Crystal & Space group & System & Functional & Remark & Result & observed \\
\hline
zinc blende cadmium sulphide & #216 & -1% strain applied along the [001] axis & LAK & - & mean atomic volume 26.5 Å^3/atom & unstrained CdS (F-43m): volume 24.81 Å³/atom (diffraction) \\
monoclinic HfZrTiSe$_{6}$ & #8 & - & DFT (LDA) & doubtful: it includes the strain energy of another functional's geometry & formation energy from the elements -1.25 eV atom⁻¹ & - \\
FeBaSeO6 & P312 & - & DFT-HSE06 & - & computed electronic band gap 3.10 eV & - \\
trigonal Ga$_{5}$Al$_{3}$P$_{8}$ & #156 & - & DFT-PBEsol & without LO-TO splitting & maximum zone-center phonon frequency (no LO-TO splitting) 468 1/cm & - \\